Q: What does PBEsol give for Ti3AlC in Pm-3m (at 6 GPa)?
A: The DOS within ~0.2 eV of EF is 0.552 states/eV per atom, the direction-averaged ωp is 3.208 eV and the ρ0λ averaged over transport directions is 15.53 10⁻¹⁶ Ω m².

Q: What does PBEsol give for niobium carbide in No. 194?
A: The DOS within ~0.2 eV of EF is 0.476 states/eV per atom, the avg. Fermi velocity vF is 4.457 10⁵ m/s, the Hill shear modulus is 152.9 GPa, the polycrystalline Young's modulus (Hill) is 390.3 GPa, the elastic constant C11 is 487.7 GPa and the elastic constant C12 is 147.6 GPa.
In the lab, NbC (Fm-3m) shows a shear modulus of 167 GPa (average shear modulus) and a Young's modulus of 488 GPa (room-temperature experiment of Brown et al. 1966).

Task: estimate the LDA result for CrGe2S3 in No. 71 (-2.4% [001] uniaxial strain).
Answer: DOS within ~0.2 eV of EF 0.259 states/eV per atom, spin polarisation of the electronic states near the Fermi level 99.72 % and maximum site-projected spin moment 3.935 Bohr magnetons

Task: estimate the PBE result for AgIn3Ni in No. 156.
Answer: DOS within ~0.2 eV of EF 0.285 states/eV per atom

Q: What does AM05 give for CrN3RuZr in No. 107 (same cell size and shape as HfZrCrN3)?
A: The DOS within ~0.2 eV of EF is 0.552 states/eV per atom, the spin polarisation of the electronic states near the Fermi level is 63.98 % and the maximum site-projected spin moment is 2.783 Bohr magnetons.

Q: What does r2SCAN give for Ag8S in No. 216?
A: The DOS within ~0.2 eV of EF is 0.161 states/eV per atom and the energy per atom referenced to the Immm structure is 105.4 meV per atom.

Task: estimate the PBE result for Na2O4PbSn in No. 187 (2.5 GPa).
Answer: DOS within ~0.2 eV of EF 0.104 states/eV per atom

Q: What does r2SCAN+D4 give for NaCl-type lanthanum antimonide (remark: doubtful)?
A: The DOS within ~0.2 eV of EF is 0.078 states/eV per atom.